How well do first-principles methods describe Nb5Te4 (I4/m)?

Lattice constant a: experiment: 10.231 Å (Ti5Te4 type) | calculated: DFT-r2SCAN 10.37 Å; DFT-PBEsol 10.28 Å
Lattice constant c: experiment: 3.719 Å (diffraction); 3.719 Å (Ti5Te4 type) | calculated: DFT-r2SCAN 3.707 Å; DFT-PBEsol 3.628 Å
Volume: experiment: 21.63 Å³/atom (diffraction) | calculated: DFT (LDA) 20.91 Å³/atom; DFT-HSE06 21.55 Å³/atom; MACE-MPA-0 (machine-learned potential) 21.67 Å³/atom; SevenNet-l3i5 (machine-learned potential) 22.36 Å³/atom; PET-OMat-S (machine-learned potential) 22.7 Å³/atom; PET-OMAD-S (machine-learned potential) 21.35 Å³/atom; DFT-r2SCAN 22.19 Å³/atom; r2SCAN+rVV10 21.85 Å³/atom; DFT-PBE 22.2 Å³/atom; DFT-PBEsol 21.25 Å³/atom; PET-MAD-S 1.6 (machine-learned potential) 22.35 Å³/atom; HSE12s 21.49 Å³/atom